RPBE run on Mo₂Sn₂N₅F₅ (Pm) (remark: doubtful: it includes the strain energy of another functional's geometry) finished: enthalpy of formation = -0.90 eV per atom
DFT (LDA) run on Cs₄As₃Cl₃ (Cm), at the lattice parameters of Cs₄P₃Cl₃ finished: calculated bandgap energy = 0.35 eV
GW (G0W0 from PBEsol) run on sinoite (disilicon dinitride oxide) finished: calculated bandgap energy = 7.07 eV
WC run on Li₄SiCO₆ (C2) (remark: doubtful: it relaxed to a cell whose proportions differ from the given one's by over 8%) finished: electron effective mass = 0.65 m_0
DFT (LDA) run on sodium metabismuthate (R3c), relaxed from R3c finished: enthalpy of formation = -1.19 eV per atom
DFT (r2SCAN) run on Ta₂InLuO₈ (P2) (remark: doubtful) finished: hole effective mass (harmonic mean over directions) = 1.577 m_0
PBE+U run on Cr₆Sr₄SO₁₆ (C2) finished: highest spin magnetic moment among all atomic sites = 2.870 μ_B
DFT (LDA) run on Mg₂GeSiN₄ (Pc) finished: electron effective mass = 0.32 m_0
r2SCAN+D3(BJ) run on trigonal tellurium finished: calculated minimum direct energy gap = 0.307 eV; vs experiment: band gap = 0.33 eV
MACE-MPA-0+D3(BJ) (machine-learned potential) run on t-hafnium dioxide finished: cell volume per atom = 11.0 Å³/atom; vs experiment: HfO2 (P21/c): volume = 11.53 Å³/atom (diffraction)
DFT (r2SCAN) run on Sr6ZnV2O12 (C2/m) finished: net magnetic moment μ = 0.00 μ_B/atom
DFT (LDA) run on InSb₃Se₆ (R3m) finished: enthalpy of formation = -0.30 eV per atom
SCAN run on Rb2TaNbO6 (Fm-3m) finished: electron effective mass = 0.42 m_0
DFT (PBE) run on HgCdSbCl (P3m1), P = 0.5 GPa finished: density of states within about 0.2 eV of the Fermi energy = 0.226 states/eV per atom
HSE06@PBE run on TaBiBa₂O₆ (Pmm2), +3% uniaxial deformation along [001] finished: calculated bandgap energy = 3.05 eV; vs experiment: TaBiBa2O6 (R-3): band gap = 3.2 eV (film, 40 nm, optical absorption)
GW (G0W0 from PBE) run on indium orthoniobate (P-4m2) finished: calculated bandgap energy = 3.17 eV
DFT (PBE) run on cubic lanthanum aluminum oxide, -3% uniaxial deformation along [111] finished: cell volume per atom = 10.9 Å³/atom; vs experiment: unstrained LaAlO3 (Pm-3m): volume = 11.08 Å³/atom (diffraction)
DFT (PBEsol) run on Al₄NAs₃ (Pmm2) finished: enthalpy of formation = -0.51 eV per atom
PW91 run on RuIrCl₆, two-dimensional crystal, uniaxial strain of +1% parallel to the shortest primitive vector finished: work function = 5.71 eV
PBE+U run on Al₂Cr₂K₂O₇ (P-3m1) finished: enthalpy of formation = -2.40 eV per atom
DFT (PBEsol) run on rock salt hafnium(III) nitride, P = 6 GPa finished: density of states within about 0.2 eV of the Fermi energy = 0.293 states/eV per atom, mean carrier speed at the Fermi energy = 11.21 10⁵ m/s
DFT (PBE) run on ordered Ga₀.₅In₁.₅O₃ (Cm), (001) in-plane biaxial strain of +2.4%, no out-of-plane cell relaxation (remark: doubtful) finished: hole effective mass (harmonic mean over directions) = 1.919 m_0
DFT (PBEsol) run on Zr₂GeSiO₈ (Pm) finished: mean Zr-site bond distance (CN = 6) = 2.072 Å
DFT (r2SCAN) run on GaAlPSb (P3m1) (remark: without LO-TO splitting) finished: ω_max(Γ) = 380 1/cm
revPBE+D3(BJ) run on SnGeSSe₃ (P3m1), +1% uniaxial deformation along [1-100] (remark: doubtful: it relaxed to a cell whose proportions differ from the given one's by over 8%) finished: E(ε) − E(0) = 0.458 meV atom⁻¹, σ (uniaxial, tension positive) = 0.822 GPa
WC run on W2CoNi (P4/mmm) (remark: not the ground state; doubtful) finished: mean carrier speed at the Fermi energy = 2.766 10⁵ m/s
PET-MAD-S 1.6 (machine-learned potential) run on In4GaN5 (R-3m) (remark: without LO-TO splitting) finished: ω_max(Γ) = 579 1/cm
DFT (LDA) run on AlGaBiInSb₄ (Ama2) finished: density of states within about 0.4 eV of the Fermi energy = 0.263 states/eV per atom
DFT (PBE) run on CsCl-type SiRu, P = 3 GPa finished: density of states within about 0.2 eV of the Fermi energy = 0.130 states/eV per atom
MACE-MPA-0 (machine-learned potential) run on Y2Ni3SbCl (R3m) finished: minimum optical phonon frequency ω_min at the Γ point (imaginary modes negative) = 59.34 1/cm
DFT (PBE) run on Sn₈CuAu (C222), +1.6% uniaxial deformation along [010] finished: E(ε) − E(0) = 0.373 meV atom⁻¹, σ (uniaxial, tension positive) = 0.215 GPa
rSCAN run on ordered HgSe₀.₅S₀.₅ (P-4m2) finished: cell volume per atom = 27.9 Å³/atom